First-principles data

## TeAsI in P6₃mc, no. 186
HSE06+D3 results
calculated band gap: 1.50 eV

## PtIn4 in Pm-3m, on the lattice of CoIn4
HSE06 results
calculated band gap: 0.00 eV

## Mg₄RbSb₃ in P4/mmm, no. 123, at 2 GPa
LC-ωPBE+SOC results
calculated band gap: 4.83 eV

## Mg3Hg2Se3Te2 in Cm
GW (G0W0 from PBEsol) results
calculated band gap: 1.11 eV

## RuW₄ in I4/mmm, no. 139
HSE06 results
calculated band gap: 0.00 eV

## Zn₄CdS₄Se in Imm2, no. 44, on the lattice of MgZn4S4Se
HISS+SOC results
calculated band gap: 3.18 eV

## Ga₂BaSi₂ in P3̄m1, no. 164
HSE06 results
calculated band gap: 0.00 eV

## alpha-SnSe in Pnma, -1.6% uniaxial strain along [100]
LDA results
calculated band gap: 0.56 eV
measured: unstrained SnSe (Pnma): band gap 0.9 eV (indirect)

## In3Al2P4Sb in R3m
HSE03 results
remark: doubtful: the gap is so narrow that the bands may be crossed or inverted
calculated band gap: 0.13 eV

## NiPtAl2 in Fm-3m
HSE06 results
calculated band gap: 0.00 eV

## InNaSe₂ in P6̄m2, no. 187, on the lattice of NaTlSe2
WC results
calculated band gap: 0.00 eV

## Bi₄O₇ in P1̄, no. 2, -1% biaxial strain in the (001) plane
BLYP results
calculated band gap: 1.26 eV
measured: unstrained Bi4O7 (P-1): band gap 1.82 eV (powder, UV-vis diffuse reflectance)

## LaLuCu2O2Se2 in P4mm, -1.6% uniaxial strain along [100]
HSE06 results
calculated band gap: 2.12 eV

## SnHf₂S₂Se₄ in P3m1, no. 156
HISS results
calculated band gap: 1.38 eV

## PtCaGe in P6₃/mmc, no. 194
HISS+SOC results
calculated band gap: 0.00 eV

## Be₄Se₃O in P4̄3m, no. 215, +1% uniaxial strain along [110]
HSE06 results
calculated band gap: 2.47 eV

## NaGaBr3 in C2/m
DD-r2SCANH results
calculated band gap: 5.93 eV

## InSrGeH in P3m1, no. 156
PBEsol results
calculated band gap: 0.52 eV

## W₂Ta₃ in I4/mmm, no. 139, on the lattice of Ta3Nb2
mBEEF results
calculated band gap: 0.00 eV

## Al2Se3 in P3m1
LDA+SOC results
calculated band gap: 1.25 eV
measured: Al2Se3 (wurtzite, P63mc): band gap 3.1 eV (298 K)

## Zn₃SeC₃ in P6̄m2, no. 187
HSE06 results
calculated band gap: 0.00 eV

## Mg₂BaO₃ in P3̄m1, no. 164
DD-r2SCANH results
calculated band gap: 3.63 eV

## Nb4Mo3Ru in Pmmm
r²SCAN results
calculated band gap: 0.00 eV

## AlRh₆Mo in P4/mmm, no. 123
HSE06 results
calculated band gap: 0.00 eV